{"compound": "rhombohedral LiCu3O2", "space_group": "R-3m", "method": "PBE", "remark": "without LO-TO splitting", "highest optical phonon frequency at Γ [1/cm]": 680}
{"compound": "orthorhombic RuV2WO10", "space_group": "Pmn21", "system": "+2% biaxial strain in the (001) plane", "method": "PBE", "volume per atom [Å³/atom]": 16.1}
{"compound": "orthorhombic ordered Ge0.5Si0.5O2", "space_group": "Cmmm", "method": "HSE03", "computed minimum direct band gap [eV]": 4.406}
{"compound": "AgO4I", "space_group": "I-42m", "system": "+1% biaxial strain in the (001) plane", "method": "vdW-DF", "volume per atom [Å³/atom]": 17.8, "experiment": "unstrained AgO4I (I41/a): volume = 14.51 Å³/atom (diffraction)"}
{"compound": "tetragonal ordered AlP0.5Sb0.5", "space_group": "P-4m2", "method": "PBEsol", "C33 [GPa]": 99.26, "C44 [GPa]": 44.84, "ν (Hill average)": 0.275, "empirical Vickers hardness estimate [GPa]": 5.386, "aggregate compressional wave velocity VP [km s⁻¹]": 5.736, "aggregate shear-wave velocity VS [km s⁻¹]": 3.196}
{"compound": "orthorhombic Ba3Ti2O7", "space_group": "Fmm2", "system": "-1% biaxial strain in the (001) plane", "method": "PBE", "computed minimum direct band gap [eV]": 2.240}
{"compound": "hexagonal CrMoN2", "space_group": "P63/mmc", "system": "+3.6% biaxial strain in the (0001) plane", "method": "PBEsol", "volume per atom [Å³/atom]": 9.3}
{"compound": "monoclinic ordered Mg0.5Zn0.5O", "space_group": "Cm", "system": "+1.5% uniaxial strain along [010]", "method": "r2SCAN+rVV10", "remark": "doubtful", "hole effective mass (harmonic mean over directions) [m_0]": 1.074}
{"compound": "Al2PAs", "space_group": "R3m", "system": "+3% biaxial strain in the (0001) plane", "method": "GFN1-xTB (tight binding)", "E_strained − E_unstrained [meV/atom]": 16.18, "mean in-plane stress (negative in compression) [GPa]": 3.828}
{"compound": "monoclinic In3Al3As2Sb4", "space_group": "Cm", "system": "+2.25% uniaxial strain along [001], other dimensions held", "method": "PBE", "mean nearest-neighbour (NN) spacing [angstrom]": 2.689, "shortest Al nearest-neighbour distance [angstrom]": 2.617, "first-shell Al bond distance (max.) [angstrom]": 2.819}
{"compound": "Cd2SSe", "space_group": "Pmc21", "system": "Pmc21 order with 25% unlike pairs", "method": "BLYP", "E_f [eV per atom]": -0.74}
{"compound": "C49 titanium disilicide", "space_group": "Cmcm", "system": "+1.5% shear strain between [100] and [010]", "method": "LDA", "mean nearest-neighbour (NN) spacing [angstrom]": 2.469, "shortest Si nearest-neighbour distance [angstrom]": 2.378, "first-shell Si bond distance (max.) [angstrom]": 3.088}
{"compound": "monoclinic Ni5Ge3", "space_group": "C2/c", "system": "at 20 GPa", "method": "r2SCAN", "computed bandgap energy [eV]": 0.00}
{"compound": "RuCoGaAl", "space_group": "P4mm", "method": "TPSS", "mean density of states in a window of roughly ±0.2 eV centred on EF [states/eV per atom]": 0.558, "Fermi velocity averaged over the Fermi surface [10⁵ m/s]": 3.770}
{"compound": "orthorhombic Hf2TiSiO8", "space_group": "Cmm2", "system": "+2% biaxial strain in the (100) plane, other dimensions held", "method": "PBE", "mean nearest-neighbour (NN) spacing [angstrom]": 1.930, "shortest Si nearest-neighbour distance [angstrom]": 1.813, "first-shell Si bond distance (max.) [angstrom]": 1.988}
{"compound": "cubic Li2AgSn", "space_group": "F-43m", "system": "at 10 GPa", "method": "PET-MAD-S 1.6 (machine-learned potential)", "volume per atom [Å³/atom]": 15.1, "experiment": "Li2AgSn (F-43m) at ambient pressure: volume = 17.58 Å³/atom (diffraction)"}
{"compound": "rhombohedral Sn2CGe", "space_group": "R3m", "system": "+0.75% biaxial strain in the (0001) plane", "method": "revPBE", "mean density of states in a window of roughly ±0.2 eV centred on EF [states/eV per atom]": 0.173}
{"compound": "monoclinic PdCrO2", "space_group": "C2/m", "system": "+1.5% uniaxial strain along [010]", "method": "PBE", "volume per atom [Å³/atom]": 11.5}
{"compound": "Cd2PI", "space_group": "R3m", "system": "+0.75% biaxial strain in the (0001) plane", "method": "PBE+D3(BJ)", "remark": "without LO-TO splitting", "highest optical phonon frequency at Γ [1/cm]": 300}
{"compound": "tetragonal Sr2CrVO6", "space_group": "P4/mmm", "method": "PET-OMat-S (machine-learned potential)", "remark": "not the ground state", "bulk elastic modulus [GPa]": 143}
{"compound": "Ge7C", "space_group": "P3m1", "method": "PBE", "C44 [GPa]": 42.51}
{"compound": "orthorhombic boron nitride", "space_group": "Fmm2", "method": "GFN1-xTB (tight binding)", "energy relative to the P63/mmc phase [meV/atom]": 0.46}
{"compound": "tetragonal BaAl2ZrO6", "space_group": "P4/mmm", "method": "r2SCAN", "E_f [eV per atom]": -3.16}
{"compound": "tetragonal Mn6PtNiN2", "space_group": "P4/mmm", "system": "+2.4% biaxial strain in the (001) plane", "method": "r2SCAN+rVV10", "volume per atom [Å³/atom]": 10.5}
{"compound": "rhombohedral ordered Sn0.125Si0.875C", "space_group": "R3m", "method": "PET-OMAD-S+D3(BJ) (machine-learned potential)", "remark": "without LO-TO splitting", "highest optical phonon frequency at Γ [1/cm]": 919}
{"compound": "hcp scandium", "space_group": "P63/mmc", "method": "r2SCAN", "lowest zone-center optical phonon frequency (negative if imaginary) [1/cm]": 128.7}
{"compound": "hexagonal NbTiN2", "space_group": "P-6m2", "method": "r2SCAN", "E_f [eV per atom]": -1.50}
{"compound": "rhombohedral ordered InTe0.125S0.125Se0.75", "space_group": "R3m", "method": "PBE+D3", "remark": "doubtful: it includes the strain energy of another functional's geometry", "E_f [eV per atom]": -0.51}
{"compound": "orthorhombic Li7Ge2", "space_group": "Cmmm", "method": "rev-vdW-DF2", "E_f [eV per atom]": -0.31}
{"compound": "hexagonal GdAgPb", "space_group": "P63/mmc", "method": "SevenNet-l3i5 (machine-learned potential)", "volume per atom [Å³/atom]": 25.7}
{"compound": "orthorhombic HfTi2TaSi4", "space_group": "Pmmm", "system": "at 12 GPa", "method": "PBEsol", "volume per atom [Å³/atom]": 14.2}
{"compound": "tetragonal WCrN", "space_group": "P4/nmm", "system": "+1% uniaxial strain along [110]", "method": "PBEsol", "mean density of states in a window of roughly ±0.2 eV centred on EF [states/eV per atom]": 0.515, "E_strained − E_unstrained [meV/atom]": 1.905, "uniaxial stress (tension positive) [GPa]": 6.077}